First-principles data

## Pt5Cr3 (P4/mmm)
r2SCAN+rVV10 results
near-Fermi-level density of states (DOS, window half-width ≈ 0.2 eV): 0.917 states/eV per atom
spin polarisation in the vicinity of the Fermi level: 58.60 %
highest spin moment of any atom: 3.172 Bohr magnetons

## Si4H8N2S2 (C2/c)
r2SCAN+rVV10 results
theoretical band-gap energy: 3.4 eV

## PtNiCo2W2Ti2 (Cmmm)
SevenNet-0 (machine-learned potential) results
remark: without LO-TO splitting
top zone-centre optical mode: 268 1/cm

## ZrRh8 (I4/mmm)
LDA results
remark: doubtful: it includes the strain energy of another functional's geometry
ΔE_f: -0.2 eV atom⁻¹

## SnIn2S (P1)
PBEsol results
near-Fermi-level density of states (DOS, window half-width ≈ 0.4 eV): 0.245 states/eV per atom
configurational energy (I-42d ordering taken as zero): 47.87 meV/atom

## Pt3Pd3W2 (C222)
PET-OMat-S (machine-learned potential) results
lowest Γ-point phonon frequency excluding acoustic modes (imaginary reported as negative): 67.25 1/cm

## ZnPb4SeTe4 (I4/mmm)
GFN1-xTB (tight binding) results
bulk modulus: 82 GPa

## GdZn2 (Fd-3m), -1% uniaxial strain along [110]
PBEsol results
atomic volume: 18 Å3/atom

## VTa7 (Pmmm)
MACE-MPA-0 (machine-learned potential) results
bulk modulus: 196 GPa

## Cu4AgAl (C2/m)
HSE06 results
atomic volume: 13 Å3/atom

## In2TlKICl3 (Pm)
HSE12 results
theoretical direct gap E_g,dir: 3.033 eV

## C14H12O8S4 (P-1), -1% biaxial strain in the (001) plane
HSE06+D3 results
atomic volume: 11 Å3/atom
lab value: unstrained C14H12O8S4 (P-1): volume = 11.43 Å³/atom (100 K, diffraction)

## Fe2K6O5 (Cm), +0.8% uniaxial strain along [001]
SevenNet-l3i5 (machine-learned potential) results
energy difference ΔE with respect to the unstrained lattice: 0.119 meV/atom
uniaxial tensile stress (negative in compression): 0.218 GPa

## La2AgSi (Fm-3m)
SG4 results
remark: doubtful: differences from other cells or methods may come from unequal k-meshes, smearings or other settings
G_VRH: 21.72 GPa
VRH-averaged elastic modulus E: 58.57 GPa
single-crystal elastic constant C11: 82.83 GPa
single-crystal elastic constant C12: 55.34 GPa
single-crystal elastic constant C44: 29.50 GPa

## BaSbH (P1), -3% biaxial strain in the (010) plane
PBEsol results
remark: doubtful: the gap is so narrow that the bands may be inverted
hole effective mass (harmonic mean over directions): 0.344 m0

## O (I4/mmm), at 4 GPa
rev-vdW-DF2 results
atomic volume: 10 Å3/atom

## SnMg2SiN4 (I-4), -1% uniaxial strain along [001]
PBEsol results
atomic volume: 12 Å3/atom

## AlPdMg2 (P4/mmm), -3.6% uniaxial strain along [100]
PBEsol results
near-Fermi-level density of states (DOS, window half-width ≈ 0.2 eV): 0.333 states/eV per atom
average Fermi velocity: 9.262 10⁵ m/s
energy difference ΔE with respect to the unstrained lattice: 2.353 meV/atom
uniaxial tensile stress (negative in compression): -1.093 GPa

## MoWS3Se, 2D sheet, +2% uniaxial strain in its plane, at right angles to a shortest lattice vector
r2SCAN results
hole effective mass (harmonic mean over directions): 2.314 m0
energy difference ΔE with respect to the unstrained lattice: 4.752 meV/atom
uniaxial stress (tension positive): 2.512 N/m

## ordered Zn4Al0.5Ga0.5 (C2/m), -1% biaxial strain in the (001) plane
r2SCAN results
atomic volume: 15 Å3/atom

## Sn4CdZnO6 (Pm), at 5 GPa
PBEsol results
hole effective mass (harmonic mean over directions): 1.469 m0

## Ti2AlO (P63/mmc)
r2SCAN+rVV10 results
theoretical band-gap energy: 0.0 eV

## Cd2FeSeTe2 (C2/m)
HSE06 results
theoretical band-gap energy: 0.0 eV

## AlZr6Mg (Cmmm), Cmmm order
PBEsol results
atomic volume: 21 Å3/atom

## Ti3Mn2Pd (P4/mmm)
r2SCAN results
atomic volume: 14 Å3/atom

## paratellurite (tellurium(IV) oxide), +2% biaxial strain in the (001) plane
LAK results
electron band mass: 0.93 m0

## SnCdAg2Se2Te2 (C2)
HSE06 results
theoretical band-gap energy: 0.7 eV

## zinc titanium nitride (P3m1)
PBEsol results
remark: without LO-TO splitting
top zone-centre optical mode: 699 1/cm

## Al5Cu2Ni2Rh (P4mm), +1% biaxial strain in the (001) plane, other dimensions held
r2SCAN results
average nearest-neighbor distance: 2.531 Å
shortest Ni–X distance (X in the first shell): 2.484 Å
distance from Ni to its farthest first-shell neighbor: 2.970 Å

## Al4CO4 (Cmc21), +2% biaxial strain in the (001) plane, other dimensions held
PBEsol results
electron band mass: 0.37 m0

## Al3In4As4P3 (R3m), at 1.5 GPa
r2SCAN results
electron band mass: 0.10 m0

## UTi2 (Fd-3m)
PBEsol results
near-Fermi-level density of states (DOS, window half-width ≈ 0.2 eV): 2.110 states/eV per atom